{"compound": "monoclinic C14H10Br2", "space_group": "#14", "system": "at 1 GPa", "method": "HSE06+D3", "unit-cell edge length a [Å]": 5.509, "b-axis length [Å]": 16.38, "unit-cell parameter c [Å]": 6.988, "theoretical density [g/cm³]": 2.024, "average nearest-neighbour interatomic distance [Å]": 1.188, "shortest bond length from Br to its first coordination sphere [Å]": 1.900}
{"compound": "mu-Nb6Co7", "system": "at 5 GPa", "method": "r2SCAN", "unit-cell edge length a [Å]": 4.831, "unit-cell parameter c [Å]": 25.55, "theoretical density [g/cm³]": 9.357, "average nearest-neighbour interatomic distance [Å]": 2.494, "shortest bond length from Co to its first coordination sphere [Å]": 2.374, "maximum distance from Co to its first-shell neighbors [Å]": 2.911}
{"compound": "monoclinic InSb3S2Te4", "space_group": "#6", "system": "+1% biaxial strain in the (001) plane", "method": "HSE06+D3", "unit-cell edge length a [Å]": 7.271, "b-axis length [Å]": 4.163, "unit-cell parameter c [Å]": 10.31, "theoretical density [g/cm³]": 5.742, "average nearest-neighbour interatomic distance [Å]": 2.736, "shortest bond length from In to its first coordination sphere [Å]": 2.514}
{"compound": "monoclinic ordered AlAs0.125P0.375Sb0.5", "space_group": "#5", "method": "r2SCAN", "unit-cell edge length a [Å]": 8.280, "b-axis length [Å]": 11.62, "unit-cell parameter c [Å]": 8.285, "theoretical density [g/cm³]": 3.628, "average nearest-neighbour interatomic distance [Å]": 2.463, "β (conventional cell) [°]": 90.00}
{"compound": "orthorhombic V2NiRu7Si6", "space_group": "#42", "method": "r2SCAN", "unit-cell edge length a [Å]": 8.221, "b-axis length [Å]": 8.230, "unit-cell parameter c [Å]": 11.80, "theoretical density [g/cm³]": 8.624, "average nearest-neighbour interatomic distance [Å]": 2.434, "shortest bond length from V to its first coordination sphere [Å]": 2.480}
{"compound": "TaNbRuCo3", "space_group": "R3m", "system": "+2.4% biaxial strain in the (11-20) plane", "method": "PBEsol", "unit-cell edge length a [Å]": 4.803, "unit-cell parameter c [Å]": 12.26, "theoretical density [g/cm³]": 11.47, "average nearest-neighbour interatomic distance [Å]": 2.498, "shortest bond length from Nb to its first coordination sphere [Å]": 2.763, "maximum distance from Nb to its first-shell neighbors [Å]": 3.016}
{"compound": "rock-salt vanadium nitride", "system": "at 8 GPa", "method": "r2SCAN", "unit-cell edge length a [Å]": 4.075, "theoretical density [g/cm³]": 6.375, "average nearest-neighbour interatomic distance [Å]": 2.037, "shortest bond length from N to its first coordination sphere [Å]": 2.037, "maximum distance from N to its first-shell neighbors [Å]": 2.037, "change in cell volume [%]": -2.255, "lab value": "VN (face-centred cubic, Fm-3m) at ambient pressure: density 6.13 g/cm³; VN (fcc, Fm-3m) at ambient pressure: a = 4.129 Å"}
{"compound": "monoclinic Ca2Ti2SnO8", "space_group": "#12", "method": "HSE06", "unit-cell edge length a [Å]": 11.27, "b-axis length [Å]": 6.084, "unit-cell parameter c [Å]": 5.231, "theoretical density [g/cm³]": 4.199, "average nearest-neighbour interatomic distance [Å]": 2.005, "β (conventional cell) [°]": 111.3}
{"compound": "rhombohedral LiRuBi2O6", "space_group": "#146", "method": "PBEsol", "remark": "not the ground state", "unit-cell edge length a [Å]": 5.572, "unit-cell parameter c [Å]": 13.75, "theoretical density [g/cm³]": 8.382, "average nearest-neighbour interatomic distance [Å]": 2.039}
{"compound": "orthorhombic aluminum tetraoxycarbide", "space_group": "#36", "system": "+1.5% uniaxial strain along [001]", "method": "r2SCAN", "unit-cell edge length a [Å]": 5.717, "b-axis length [Å]": 8.486, "unit-cell parameter c [Å]": 9.227, "theoretical density [g/cm³]": 2.729, "average nearest-neighbour interatomic distance [Å]": 1.801, "shortest bond length from C to its first coordination sphere [Å]": 1.902, "lab value": "Al4CO4 (Cmc21): a = 5.76, b = 8.537, c = 9.121 Å (diffraction, on the paper's own axes)"}
{"compound": "triclinic ordered Ag2Si0.5Ge0.5S3", "space_group": "#1", "method": "r2SCAN", "unit-cell edge length a [Å]": 6.530, "b-axis length [Å]": 6.664, "unit-cell parameter c [Å]": 7.003, "theoretical density [g/cm³]": 4.631, "average nearest-neighbour interatomic distance [Å]": 2.267, "shortest bond length from S to its first coordination sphere [Å]": 2.078}
{"compound": "orthorhombic ordered Ba0.5Sr0.5Sn2O3", "space_group": "#38", "method": "HSE06", "unit-cell edge length a [Å]": 7.972, "b-axis length [Å]": 6.168, "unit-cell parameter c [Å]": 9.687, "theoretical density [g/cm³]": 5.549, "average nearest-neighbour interatomic distance [Å]": 2.161}
{"compound": "orthorhombic Cu2TiSe2Te", "space_group": "#44", "system": "+1.5% biaxial strain in the (001) plane", "method": "HSE06", "unit-cell edge length a [Å]": 4.162, "b-axis length [Å]": 11.98, "unit-cell parameter c [Å]": 5.764, "theoretical density [g/cm³]": 5.321, "average nearest-neighbour interatomic distance [Å]": 2.436, "shortest bond length from Cu to its first coordination sphere [Å]": 2.443}
{"compound": "tetragonal Ba2Al2O5", "space_group": "#123", "method": "HSE06", "unit-cell edge length a [Å]": 3.827, "unit-cell parameter c [Å]": 8.126, "theoretical density [g/cm³]": 5.701, "average nearest-neighbour interatomic distance [Å]": 2.066, "shortest bond length from Ba to its first coordination sphere [Å]": 2.705, "maximum distance from Ba to its first-shell neighbors [Å]": 2.879}
{"compound": "triclinic C5H6N2O5", "space_group": "#2", "method": "HSE06+D3", "unit-cell edge length a [Å]": 5.862, "b-axis length [Å]": 6.750, "unit-cell parameter c [Å]": 9.473, "theoretical density [g/cm³]": 1.756, "average nearest-neighbour interatomic distance [Å]": 1.113, "shortest bond length from C to its first coordination sphere [Å]": 1.078, "lab value": "a = 5.899, b = 6.929, c = 9.592 Å (single crystal, 298 K, single-crystal X-ray diffraction, on the paper's own axes)"}
{"compound": "cubic PdAgZnIn", "space_group": "#216", "method": "r2SCAN", "unit-cell edge length a [Å]": 6.427, "theoretical density [g/cm³]": 9.872, "average nearest-neighbour interatomic distance [Å]": 2.783}
{"compound": "orthorhombic manganese tetraboride", "space_group": "#58", "method": "PBEsol", "unit-cell edge length a [Å]": 4.572, "b-axis length [Å]": 5.338, "unit-cell parameter c [Å]": 2.920, "theoretical density [g/cm³]": 4.574, "average nearest-neighbour interatomic distance [Å]": 1.770, "shortest bond length from B to its first coordination sphere [Å]": 1.712, "lab value": "MnB4 (monoclinic): density 4.45 g/cm³ (theoretical density from lattice)"}
{"compound": "orthorhombic TiTa2Ge6", "space_group": "#21", "method": "r2SCAN", "unit-cell edge length a [Å]": 4.935, "b-axis length [Å]": 8.573, "unit-cell parameter c [Å]": 6.765, "theoretical density [g/cm³]": 9.810, "average nearest-neighbour interatomic distance [Å]": 2.656, "shortest bond length from Ge to its first coordination sphere [Å]": 2.648}
{"compound": "rhombohedral Zr6O3N", "space_group": "#146", "method": "r2SCAN", "unit-cell edge length a [Å]": 5.631, "unit-cell parameter c [Å]": 15.74, "theoretical density [g/cm³]": 7.021, "average nearest-neighbour interatomic distance [Å]": 2.257}
{"compound": "orthorhombic MoPd2", "space_group": "#71", "method": "r2SCAN", "unit-cell edge length a [Å]": 2.740, "b-axis length [Å]": 3.949, "unit-cell parameter c [Å]": 8.208, "theoretical density [g/cm³]": 11.55, "average nearest-neighbour interatomic distance [Å]": 2.725}
{"compound": "tetragonal Ag12NiIn3", "space_group": "#123", "system": "+1.2% uniaxial strain along [001]", "method": "r2SCAN", "unit-cell edge length a [Å]": 4.155, "unit-cell parameter c [Å]": 16.39, "theoretical density [g/cm³]": 9.960, "average nearest-neighbour interatomic distance [Å]": 2.877, "shortest bond length from Ni to its first coordination sphere [Å]": 2.775, "maximum distance from Ni to its first-shell neighbors [Å]": 2.938}
{"compound": "HfTi3O8", "space_group": "Immm", "system": "+1.6% uniaxial strain along [100]", "method": "HSE06", "unit-cell edge length a [Å]": 6.135, "b-axis length [Å]": 6.501, "unit-cell parameter c [Å]": 6.569, "theoretical density [g/cm³]": 5.705, "average nearest-neighbour interatomic distance [Å]": 1.964, "shortest bond length from O to its first coordination sphere [Å]": 1.940}
{"compound": "orthorhombic Ti3MoSi4", "space_group": "#47", "system": "-3% biaxial strain in the (001) plane", "method": "r2SCAN", "unit-cell edge length a [Å]": 3.416, "b-axis length [Å]": 4.220, "unit-cell parameter c [Å]": 7.762, "theoretical density [g/cm³]": 5.221, "average nearest-neighbour interatomic distance [Å]": 2.583, "shortest bond length from Ti to its first coordination sphere [Å]": 2.580}
{"compound": "CaInAlSe4", "space_group": "I-4", "method": "HSE06", "unit-cell edge length a [Å]": 6.637, "unit-cell parameter c [Å]": 9.497, "theoretical density [g/cm³]": 3.952, "average nearest-neighbour interatomic distance [Å]": 2.489, "shortest bond length from In to its first coordination sphere [Å]": 2.587, "maximum distance from In to its first-shell neighbors [Å]": 2.587}
{"compound": "monoclinic ordered Al0.125In0.375Ga0.5P0.75Sb0.25", "space_group": "#6", "method": "r2SCAN", "unit-cell edge length a [Å]": 7.096, "b-axis length [Å]": 4.097, "unit-cell parameter c [Å]": 13.62, "theoretical density [g/cm³]": 4.597, "average nearest-neighbour interatomic distance [Å]": 2.455, "β (conventional cell) [°]": 100.0}
{"compound": "hexagonal Mn3Ge", "space_group": "#194", "system": "at 16 GPa", "method": "PBEsol", "unit-cell edge length a [Å]": 4.973, "unit-cell parameter c [Å]": 4.022, "theoretical density [g/cm³]": 9.152, "average nearest-neighbour interatomic distance [Å]": 2.433, "shortest bond length from Ge to its first coordination sphere [Å]": 2.487, "maximum distance from Ge to its first-shell neighbors [Å]": 2.495, "lab value": "Mn3Ge (D0_19, P63/mmc) at ambient pressure: a = 5.347 Å (composition Mn3.4Ge)"}
{"compound": "trigonal AgCu8", "space_group": "#162", "system": "+0.5% uniaxial strain along [1-100]", "method": "r2SCAN", "unit-cell edge length a [Å]": 4.496, "unit-cell parameter c [Å]": 6.290, "theoretical density [g/cm³]": 9.329, "average nearest-neighbour interatomic distance [Å]": 2.516, "shortest bond length from Ag to its first coordination sphere [Å]": 2.588, "maximum distance from Ag to its first-shell neighbors [Å]": 2.623}
{"compound": "monoclinic SnPt2MoSe8", "space_group": "#10", "method": "r2SCAN+rVV10", "unit-cell edge length a [Å]": 6.504, "b-axis length [Å]": 3.682, "unit-cell parameter c [Å]": 11.36, "theoretical density [g/cm³]": 7.551, "average nearest-neighbour interatomic distance [Å]": 2.541, "β (conventional cell) [°]": 91.12}
{"compound": "orthorhombic Rh5Cu2", "space_group": "#71", "system": "+2.4% uniaxial strain along [001]", "method": "r2SCAN", "unit-cell edge length a [Å]": 2.682, "b-axis length [Å]": 3.672, "unit-cell parameter c [Å]": 18.91, "theoretical density [g/cm³]": 11.44, "average nearest-neighbour interatomic distance [Å]": 2.642, "shortest bond length from Rh to its first coordination sphere [Å]": 2.640}
{"compound": "hexagonal Y6PdIn2", "space_group": "#189", "method": "r2SCAN", "unit-cell edge length a [Å]": 8.766, "unit-cell parameter c [Å]": 3.831, "theoretical density [g/cm³]": 5.663, "average nearest-neighbour interatomic distance [Å]": 3.116, "shortest bond length from Pd to its first coordination sphere [Å]": 2.889, "maximum distance from Pd to its first-shell neighbors [Å]": 2.889}
{"compound": "cubic double perovskite SFMO", "method": "PBEsol", "unit-cell edge length a [Å]": 7.866, "theoretical density [g/cm³]": 5.773, "average nearest-neighbour interatomic distance [Å]": 2.105, "lab value": "a = 7.888 Å (double perovskite); Sr2FeMoO6 (double perovskite, P4/mmm): density 5714 kg/m³"}
{"compound": "monoclinic Hf4Zn2In5", "space_group": "#10", "method": "r2SCAN", "unit-cell edge length a [Å]": 7.481, "b-axis length [Å]": 3.160, "unit-cell parameter c [Å]": 9.506, "theoretical density [g/cm³]": 10.52, "average nearest-neighbour interatomic distance [Å]": 2.795, "β (conventional cell) [°]": 94.78}